NiAs-type nickel antimonide, biaxial ε∥ = +2%, (0001) plane by MACE-MPA-0 (machine-learned potential) → cell volume per atom 18.2 A^3/atom; vs experimental value: unstrained NiSb (P63/mmc): volume = 17.28 Å³/atom (diffraction)
HfZr3CN3 (space group R3m) by PBEsol → cell volume per atom 11.9 A^3/atom
TiV3O8 (titanium vanadium oxide) (space group P2/m), biaxial ε∥ = +0.5%, (001) plane by SevenNet-0 (machine-learned potential) → cell volume per atom 10.4 A^3/atom
hexagonal indium nitride, biaxial ε∥ = +1.2%, (0001) plane by GFN1-xTB (tight binding) → cell volume per atom 17.7 A^3/atom; vs experimental value: unstrained InN (P63mc): volume = 15.39 Å³/atom (diffraction)